compound & symmetry & theory & mean atomic volume [Å3/atom] & measured \\
\hline
MnFe2Sn3 & Cmmm & r²SCAN & 18.7 & - \\
CaGdO2 & R-3m & r²SCAN & 14.1 & - \\
Zr3Fe & Cmcm & PBEsol & 19.2 & volume 20.09 Å³/atom (diffraction) \\
HfZrO4 & P-1 & r²SCAN+rVV10 & 11.6 & - \\